MgHgBe2Te4 (space group R3m) by PBE0 → calculated smallest direct gap 2.328 eV
monoclinic AgZnGaS3 (space group Cm), +1% biaxial strain in the (001) plane by PBEsol (remark: doubtful) → hole mass (harmonic mean over directions) 1.105 m_e
trigonal TiCo2As2 (space group P-3m1), +0.5% uniaxial strain along [1-100] by MACE-MPA-0 (machine-learned potential) → volume 15.0 Å³ per atom
CO2 (space group P42/mnm), at 0.5 GPa by r2SCAN+D3(BJ) (remark: doubtful) → lattice constant a 4.173 Å
C5FeO5 (space group C2/c), at 1 GPa by HSE06+D3 → lattice constant a 11.41 Å, lattice constant b 6.565 Å, lattice constant c 9.025 Å, density 2.026 g/cm³, mean distance to the nearest neighbour 1.201 Å, shortest distance from C to its first shell of neighbours 1.141 Å; vs measured: C5FeO5 (C2/c): a = 11.71, b = 6.8, c = 9.28 Å (X-ray diffraction, on the paper's own axes)
tetragonal Sr2InAg4Ga3 (space group P-4m2) by PBEsol (remark: doubtful) → reflectance at 589 nm 77.54 %, extinction coefficient at 589 nm 3.984
orthorhombic Mg2AsN3 (space group Cmce) by PET-OMat-S (machine-learned potential) → lowest optical phonon at the zone centre (negative if imaginary) -189.2 cm⁻¹
MnP-type palladium monosilicide (space group Pnma) by optB88-vdW → density of states within about 0.2 eV of the Fermi level 0.260 states/eV per atom, shear modulus (Hill average) 54.63 GPa, Young's modulus (Hill average) 144.5 GPa, Poisson's ratio (Hill average) 0.322, longitudinal speed of sound in a polycrystal 5.363 km/s, transverse speed of sound in a polycrystal 2.746 km/s
tetragonal Y6In3O2 (space group I4/mmm), +2.4% biaxial strain in the (001) plane by r2SCAN+D3(BJ)-ATM → volume 25.0 Å³ per atom
CdSnAsSb (space group Cc), -1% uniaxial strain along [001] by optPBE-vdW → energy relative to the unstrained cell 0.557 meV/atom, uniaxial stress, positive in tension -0.507 GPa
chalcopyrite copper aluminium diselenide by DD-r2SCANH → calculated smallest direct gap 2.362 eV; vs measured: band gap = 2.7 eV (chalcopyrite, 298 K)
tetragonal Cs2CuAuCl6 (space group I4/mmm) by PBEsol → volume 26.9 Å³ per atom